How well do first-principles methods describe K5CuAs2 (P63/mmc)?

Volume. Calculations give 32.58 Å³/atom with r2SCAN+rVV10. Measurements give 29.38 Å³/atom (diffraction).